DFT results

hexagonal GaTe (P63/mmc) | HSE06 | calculated smallest valence-to-conduction band separation at the same k-point 1.58 eV | calculated band gap including spin-orbit coupling 1.04 eV; vs measured: GaTe (P63/mmc): smallest direct gap = 1.45 eV (film, optical transmission)
Pd2Cu9Au2Zn3Sb2 (I4/mmm, tetragonal) | r2SCAN | theoretical density 10.39 g cm⁻³ | E_hull (compound itself excluded from the hull) 54 meV/atom | energy of cohesion 3.42 eV/atom | Fermi-level density of states 0.31 per eV per atom
KSbTe2 (R-3m) | r2SCAN+rVV10 | shear modulus of elasticity 18 GPa | Young's modulus 46 GPa
NiInSn2 (Cmce, orthorhombic) | r2SCAN | magnetic moment per atom 0.00 μB/atom
Hf5Au2Zn (P4/nmm, tetragonal) | r2SCAN (remark: the magnetic order is undecided) | magnetic moment per atom 0.07 μB/atom
YBiO4 (P2/c), Cr on Y's site | derived from HSE06, and from the study of a defect (r2SCAN, against HSE06's band edges) | Cr acceptor level depth from the VBM or CBM, whichever is closer 0.07 eV
CaLu3BiSi3O13 (P-3) | r2SCAN | incompressibility 143 GPa
Rb2Na4Ba6Sr3Te12 (P4/mmm), (001) surface | r2SCAN+rVV10 (remark: from the mean of two faces 1.6 eV apart) | electron affinity χ from a semilocal functional 1.79 eV | semilocal IP 3.65 eV